First-principles data

As measured, Ge (Fd-3m) has a volume of 22.63 Å³/atom (298 K, diffraction). germanium (Ia3̄, cubic) was studied in PET-OMAD-S (machine-learned potential), where its average volume per atom equals 21 Å³/atom.
B4 N1 P3 (P4̄3m, cubic) was studied in PBEsol, where its average volume per atom equals 10 Å³/atom.
Within MACE-MPA-0 (machine-learned potential), ordered In₁.₅Ga₀.₅O₃ (R3, rhombohedral) is found to have an average volume per atom of 12 Å³/atom.
When LaMn2Si2 (I4/mmm) is measured, the volume is 18.03 Å³/atom (diffraction). LaMn2Si2 (I4/mmm) was studied in SevenNet-0 (machine-learned potential), where its average volume per atom equals 17 Å³/atom.